With SOGGA, we obtain for NaAl23N24 (#146) a largest spin moment on one atom of 0.326 μB.
Calculations on Ba2V3O9 (P21) with HSE06 (remark: doubtful: differences from other cells or methods may come from unequal k-meshes, smearings or other settings) yield a largest spin moment on one atom of 0.781 μB.
Calculations on SrFeO2Cl (#12) with r²SCAN+rVV10 (remark: not the ground state) yield a largest spin moment on one atom of 3.924 μB.
Calculations on the (110) surface of TiVCoAl (#216) (slab thickness = 8.4 Å) with LDA yield a largest spin moment on one atom of 2.538 μB.
Calculations on Ni_Al (6-fold site) in sillimanite (Al2SiO5) (1 out of 8) with r2SCAN yield a largest spin moment on one atom of 2.044 μB.
Calculations on the (11-20) surface of CsInVCl6 (#149) (slab thickness = 6.5 Å) with PBEsol (remark: not the ground state) yield a largest spin moment on one atom of 2.287 μB.
Calculations on the (100) surface of Ca4FeO5 (#87) (slab thickness = 7.3 Å) with r2SCAN yield a largest spin moment on one atom of 3.449 μB.
Calculations on Va_Zn^0 in ScZnCrO4 (#74) (28-atom simulation cell) with r²SCAN+rVV10 (remark: doubtful: the cells may be in different spin or electronic states, so their differences needn't come from the stated change) yield a largest spin moment on one atom of 2.465 μB.
With MS1, we obtain for H_i^0 in antifluorite rubidium oxide (24-atom simulation cell) a largest spin moment on one atom of 0.041 μB.
With PBEsol, we obtain for Va_I^0 (site 2 of 2) in RbAuI4O12 (#5) (36-atom simulation cell) (remark: doubtful: the result may have an error that comes from the set-up or the analysis) a largest spin moment on one atom of 0.283 μB.
Calculations on a neutral Sb vacancy in In4P3Sb (Pmm2) (32-atom cell) with HSE06 (remark: doubtful: the result may have an error that comes from the set-up or the analysis) yield a largest spin moment on one atom of 0.073 μB.
With LDA, we obtain for Va_V^0 in TiV2MoO10 (#75) (28-atom simulation cell) (remark: doubtful: differences from other cells or methods may come from unequal k-meshes, smearings or other settings) a largest spin moment on one atom of 0.442 μB.
With mTASK, we obtain for PbFCl-type dysprosium oxychloride a largest spin moment on one atom of 4.717 μB. As measured, it has an ordered moment of 10.1 μB (tetragonal PbFCl-type, for Dy, 3.5 K, powder neutron diffraction).
Calculations on H2FePO5 (#15) with r²SCAN+rVV10 (remark: not the ground state) yield a largest spin moment on one atom of 4.068 μB.
Calculations on Fe_Rh (site 4 of 5) in Ru7Rh5 (#156) (20% Fe doping) with HISS yield a largest spin moment on one atom of 3.587 μB.
Calculations on MgV4O8 (#6) with HSE06 yield a largest spin moment on one atom of 1.559 μB.